- PdSnF6 (R-3), (0001) biaxial strain, ε = +0.75%: rSCAN calculated band gap 0.00 eV
- CaAg2As2 (I4/mmm): DFT-r2SCAN volume 21.2 Å³ per atom
- wurtzite BeTe (P63mc): PBEsol on HSE06 bands with spin–orbit coupling (remark: doubtful) hole mobility at 300 K (in the strained plane, on average) 982.3 cm²/(V s) [experiment: BeTe (zincblende, F-43m): hole mobility 20 cm²/(V s) (298 K)]
- CdSbBr (P2_1/m): rVV10 formation energy -0.55 eV per atom
- HOF (P2_12_12_1), 4 GPa: HSE06+D3 lowest optical phonon at the zone centre (negative if imaginary) 93.97 cm⁻¹
- Sc3NiGa3Ge2 (P-62m): DFT-r2SCAN resistivity from phonons at 300 K (in the basal plane) 38.68 μΩ cm, resistivity from phonons at 300 K (along c) 53.63 μΩ cm, electron-phonon coupling constant λ 0.450, electrons' mean free path at 300 K 5.108 nm
- ScGa2 (P6/mmm): DFT-HSE06 volume 17.7 Å³ per atom [experiment: ScGa2 (Imma): volume 18.06 Å³/atom (diffraction)]
- D022 VPd3, (001) biaxial strain, ε = -1%: LDA (VWN) net magnetic moment 0.00 μB per atom
- Pd5Sn7 (I4mm): r2SCAN+rVV10 volume 20.8 Å³ per atom
- 2-MnP4 (P-1), -2% biaxial strain in the (010) plane: DFT-HSE06 volume 13.8 Å³ per atom [experiment: unstrained MnP4 (P-1): volume 14.61 Å³/atom (diffraction)]
- Li2TlI3 (P-4m2), 1 GPa: DFT-HSE06 calculated smallest direct gap 4.035 eV
- Ca3Nb2O8 (R-3m): vdW-DF2 volume 15.4 Å³ per atom
- Sr4Br3Cl5 (Pm): DFT-HSE06 calculated band gap 6.16 eV
- SrMgIrGa (R3m): MACE-MPA-0 (machine-learned potential) formation energy -0.39 eV per atom
- ZrTaV10 (C2/m): r2SCAN+SOC density of states within about 0.4 eV of the Fermi level 1.557 states/eV per atom
- AgCd2GaSe4 (I-42m): DFT-r2SCAN volume 26.9 Å³ per atom
- W2Ag2CuAl3 (P4mm): PET-MAD-S 1.6 (machine-learned potential) volume 15.1 Å³ per atom
- CuPdIn (C2/m): SG4 density of states within about 0.2 eV of the Fermi level 0.394 states/eV per atom
- LiRuF6 (P312), +1% biaxial strain in the (11-20) plane: DFT-r2SCAN net magnetic moment 0.38 μB per atom
- VFeB2 (Amm2), 10 GPa: DFT-r2SCAN net magnetic moment 0.52 μB per atom
- low quartz (SiO2), (0001)-plane biaxial strain: +2%, cell clamped out of plane: DD-PBE0 calculated band gap 10.28 eV [experiment: unstrained SiO2 (quartz, P3121): band gap 9.0 eV (approximate)]
- MgPb5ZnTe7 (R3m), using the MgCd5ZnTe7 cell parameters: mTASK calculated band gap 0.94 eV
- BeMg2CdTe4 (Cm): r2SCAN-L formation energy -0.70 eV per atom
- IrNi5 (Cmmm), (010) biaxial strain, ε = -0.75%: DFT-r2SCAN (remark: without LO-TO splitting) highest zone-center phonon frequency 281 cm⁻¹
- Cd3In2O6 (R3m): PBEsol+D3 volume 14.9 Å³ per atom
- BaPdCuGa (R3m), (0001) biaxial strain, ε = +1.5%: DFT-PBEsol volume 23.1 Å³ per atom
- Sr2PtAgN (P4/mmm): DFT-HSE06 density of states within about 0.2 eV of the Fermi level 0.302 states/eV per atom, shear modulus (Hill average) 34.51 GPa, Young's modulus (Hill average) 88.01 GPa, elastic constant C11 100.4 GPa, elastic constant C12 20.74 GPa, elastic constant C13 40.11 GPa
- vacancy-ordered double perovskite Cs2HfI6: HISS calculated band gap 3.52 eV
- ZrAl3 (Pm-3m), at 12 GPa: DFT-HSE06 density of states within about 0.2 eV of the Fermi level 0.388 states/eV per atom, mean Fermi velocity 7.923 10⁵ m/s
- La4Ag3Zn (P4/mmm): rev-vdW-DF2 volume 26.8 Å³ per atom
- BaLuPd2P2 (C2/m): DFT-PBEsol density of states within about 0.4 eV of the Fermi level 0.354 states/eV per atom, highest zone-centre vibration of the computed cell 332.1 cm⁻¹
- MgBe2ZnS4 (P-42m): PBEsol+U hole mass (harmonic mean over directions) 0.530 m_e, shear modulus (Hill average) 37.65 GPa, Young's modulus (Hill average) 97.76 GPa, elastic constant C11 110.8 GPa, elastic constant C12 63.00 GPa, elastic constant C13 63.66 GPa